Within HSE06, AgAu2O4 [I41/a] is found to have an electronic part of the relative permittivity (εel) of 8.93, an optical refractive index of 2.99, a birefringence Δn of 0.230, a below-gap reflectance of 0.249 and an electronic polarizability volume of 15.7 Å³ per formula unit.
Within r2SCAN, Nb2Co2InSb [I-42d] is found to have an electronic part of the relative permittivity (εel) of 22.7, a phonon contribution to the static permittivity of 12.5, an optical refractive index of 4.77, a birefringence Δn of 0.011, a below-gap reflectance of 0.427 and an electronic polarizability volume of 21.8 Å³ per formula unit.
SrCo(PO4)2 [C2/m] was studied in r2SCAN+U and HSE06, where its electronic part of the relative permittivity (εel) equals 4.21, its phonon contribution to the static permittivity equals 8.66, its optical refractive index equals 2.05, its birefringence Δn equals 0.356, its below-gap reflectance equals 0.119 and its electronic polarizability volume equals 17.6 Å³ per formula unit.
K4SrU3O12 [Im-3m] was studied in r2SCAN (remark: has imaginary modes), where its electronic part of the relative permittivity (εel) equals 4.05, its optical refractive index equals 2.01, its birefringence Δn equals 0.000, its below-gap reflectance equals 0.113, its electronic polarizability volume equals 39.7 Å³ per formula unit and its largest ωLO among the polar modes equals 771 cm-1.
Within HSE06, Ca2V(HPO4)2(PO4)·H2O [C2/c] is found to have an electronic part of the relative permittivity (εel) of 2.75, an optical refractive index of 1.66, a birefringence Δn of 0.040, a below-gap reflectance of 0.062 and an electronic polarizability volume of 21.4 Å³ per formula unit.
Within r2SCAN, AgBiOSe [P4/nmm] is found to have an electronic part of the relative permittivity (εel) of 11.2, an optical refractive index of 3.35, a birefringence Δn of 0.193, a below-gap reflectance of 0.291, an electronic polarizability volume of 14.1 Å³ per formula unit and a largest ωLO among the polar modes of 484 cm-1.
Within HSE06, double perovskite Pr2CoTiO6 is found to have an electronic part of the relative permittivity (εel) of 4.80, an optical refractive index of 2.19, a birefringence Δn of 0.027, a below-gap reflectance of 0.139 and an electronic polarizability volume of 16.3 Å³ per formula unit.
Sr3Sn2As4 [P21/c] was studied in r2SCAN and r2SCAN+rVV10, where its electronic part of the relative permittivity (εel) equals 9.81, its phonon contribution to the static permittivity equals 6.50, its optical refractive index equals 3.13, its birefringence Δn equals 0.206, its below-gap reflectance equals 0.266 and its electronic polarizability volume equals 47.2 Å³ per formula unit.
olivine-type NaTmGeO4 was studied in r2SCAN, where its electronic part of the relative permittivity (εel) equals 3.07, its phonon contribution to the static permittivity equals 5.15, its optical refractive index equals 1.75, its birefringence Δn equals 0.040, its below-gap reflectance equals 0.075 and its electronic polarizability volume equals 9.12 Å³ per formula unit.
Al2CTe [I-42d] was studied in HSE06, where its electronic part of the relative permittivity (εel) equals 8.17, its optical refractive index equals 2.86, its birefringence Δn equals 0.129, its below-gap reflectance equals 0.232 and its electronic polarizability volume equals 12.6 Å³ per formula unit.
Ba2MgF6 [I4/mmm] was studied in HSE06, where its electronic part of the relative permittivity (εel) equals 2.34, its optical refractive index equals 1.53, its birefringence Δn equals 0.010, its below-gap reflectance equals 0.044 and its electronic polarizability volume equals 9.80 Å³ per formula unit.
Sr2Cu(AsO4)2 [C2/m] was studied in r2SCAN and HSE06, where its electronic part of the relative permittivity (εel) equals 2.82, its phonon contribution to the static permittivity equals 4.76, its optical refractive index equals 1.68, its birefringence Δn equals 0.075, its below-gap reflectance equals 0.064 and its electronic polarizability volume equals 18.0 Å³ per formula unit.
Within HSE06, potassium chromium(III) sulfate [P-3] is found to have an electronic part of the relative permittivity (εel) of 2.67, an optical refractive index of 1.63, a birefringence Δn of 0.051, a below-gap reflectance of 0.058 and an electronic polarizability volume of 13.5 Å³ per formula unit.
LiSr4B3N6 [Im-3m] was studied in HSE06, where its electronic part of the relative permittivity (εel) equals 3.77, its optical refractive index equals 1.94, its birefringence Δn equals 0.000, its below-gap reflectance equals 0.102 and its electronic polarizability volume equals 23.6 Å³ per formula unit.
K4ZnBi2 [C2221] was studied in r2SCAN and r2SCAN+rVV10, where its electronic part of the relative permittivity (εel) equals 6.43, its optical refractive index equals 2.54, its birefringence Δn equals 0.629, its below-gap reflectance equals 0.189, its electronic polarizability volume equals 42.9 Å³ per formula unit and its largest ωLO among the polar modes equals 261 cm-1.
Within HSE06, marcasite-type osmium ditelluride is found to have an electronic part of the relative permittivity (εel) of 14.5, an optical refractive index of 3.80, a birefringence Δn of 0.405, a below-gap reflectance of 0.341 and an electronic polarizability volume of 13.6 Å³ per formula unit.
Cu3Fe4V6O24 [P1] was studied in r2SCAN+U and HSE06, where its electronic part of the relative permittivity (εel) equals 4.64, its phonon contribution to the static permittivity equals 10.2, its optical refractive index equals 2.15, its birefringence Δn equals 0.115, its below-gap reflectance equals 0.134 and its electronic polarizability volume equals 60.1 Å³ per formula unit.
When Ca2BeSi2O7 (P-421m) is measured, the refractive index is 1.664 (gugiaite, at 589 nm, single value). Within HSE06, Ca2BeSi2O7 [P-421m] is found to have an electronic part of the relative permittivity (εel) of 2.77, an optical refractive index of 1.66, a birefringence Δn of 0.010, a below-gap reflectance of 0.062 and an electronic polarizability volume of 12.1 Å³ per formula unit.
Within HSE06, SrVF7 [P21/m] is found to have an electronic part of the relative permittivity (εel) of 2.66, an optical refractive index of 1.63, a birefringence Δn of 0.055, a below-gap reflectance of 0.057 and an electronic polarizability volume of 9.36 Å³ per formula unit.
Zr2TiO6 [P42/mnm] was studied in HSE06, where its electronic part of the relative permittivity (εel) equals 4.84, its optical refractive index equals 2.20, its birefringence Δn equals 0.129, its below-gap reflectance equals 0.141 and its electronic polarizability volume equals 14.5 Å³ per formula unit.
As measured, BaBiO3 (C2/m) has an electronic permittivity of 5 (fit of reflectivity spectra). monoclinic barium bismuth oxide [C2/m] was studied in r2SCAN, where its electronic part of the relative permittivity (εel) equals 8.43, its phonon contribution to the static permittivity equals 26.2, its optical refractive index equals 2.90, its birefringence Δn equals 0.123, its below-gap reflectance equals 0.238 and its electronic polarizability volume equals 14.1 Å³ per formula unit.
Experimentally, BaB2O4 (R3c) has a refractive index of 1.66 (β, single crystal) and a size of the birefringence of 0.1126 (β, single crystal). barium borate [R3c] was studied in r2SCAN, where its electronic part of the relative permittivity (εel) equals 2.69, its phonon contribution to the static permittivity equals 4.89, its optical refractive index equals 1.64, its birefringence Δn equals 0.118, its below-gap reflectance equals 0.059 and its electronic polarizability volume equals 8.31 Å³ per formula unit.
Within HSE06, MgHgO2 [R-3m] is found to have an electronic part of the relative permittivity (εel) of 4.52, an optical refractive index of 2.13, a birefringence Δn of 0.234, a below-gap reflectance of 0.130 and an electronic polarizability volume of 6.87 Å³ per formula unit.
Within HSE06, Sr3Ga2As4 [C2/c] is found to have an electronic part of the relative permittivity (εel) of 8.89, an optical refractive index of 2.98, a birefringence Δn of 0.207, a below-gap reflectance of 0.248 and an electronic polarizability volume of 41.5 Å³ per formula unit.
LiHSeO3 [P212121] was studied in HSE06, where its electronic part of the relative permittivity (εel) equals 2.58, its optical refractive index equals 1.61, its birefringence Δn equals 0.082, its below-gap reflectance equals 0.054 and its electronic polarizability volume equals 6.09 Å³ per formula unit.
Within HSE06, MgHgSe2 [Pmn21] is found to have an electronic part of the relative permittivity (εel) of 6.22, an optical refractive index of 2.49, a birefringence Δn of 0.079, a below-gap reflectance of 0.183 and an electronic polarizability volume of 16.7 Å³ per formula unit.
Sr8Bi4OF2 [I4/mmm] was studied in r2SCAN and r2SCAN+rVV10 (remark: has imaginary modes), where its electronic part of the relative permittivity (εel) equals 7.61, its optical refractive index equals 2.76, its birefringence Δn equals 0.147, its below-gap reflectance equals 0.219, its electronic polarizability volume equals 72.9 Å³ per formula unit and its largest ωLO among the polar modes equals 325 cm-1.
CsNdTa2O7 [P4/mmm] was studied in r2SCAN (remark: has imaginary modes), where its electronic part of the relative permittivity (εel) equals 3.95, its optical refractive index equals 1.99, its birefringence Δn equals 0.098, its below-gap reflectance equals 0.109, its electronic polarizability volume equals 20.3 Å³ per formula unit and its largest ωLO among the polar modes equals 921 cm-1.
β-silver aluminum oxide was studied in HSE06, where its electronic part of the relative permittivity (εel) equals 3.54, its optical refractive index equals 1.88, its birefringence Δn equals 0.013, its below-gap reflectance equals 0.093 and its electronic polarizability volume equals 5.57 Å³ per formula unit.
Within r2SCAN, ScAl3C3 [P63/mmc] is found to have an electronic part of the relative permittivity (εel) of 9.91, a phonon contribution to the static permittivity of 122, an optical refractive index of 3.15, a birefringence Δn of 0.155, a below-gap reflectance of 0.268 and an electronic polarizability volume of 14.5 Å³ per formula unit.
Ag2MnGeS4 [I-4] was studied in r2SCAN and HSE06, where its electronic part of the relative permittivity (εel) equals 5.71, its phonon contribution to the static permittivity equals 2.57, its optical refractive index equals 2.39, its birefringence Δn equals 0.032, its below-gap reflectance equals 0.168 and its electronic polarizability volume equals 25.8 Å³ per formula unit.
Mg2InTaO6 [R3] was studied in r2SCAN, where its electronic part of the relative permittivity (εel) equals 3.96, its phonon contribution to the static permittivity equals 11.2, its optical refractive index equals 1.99, its birefringence Δn equals 0.026, its below-gap reflectance equals 0.110 and its electronic polarizability volume equals 13.3 Å³ per formula unit.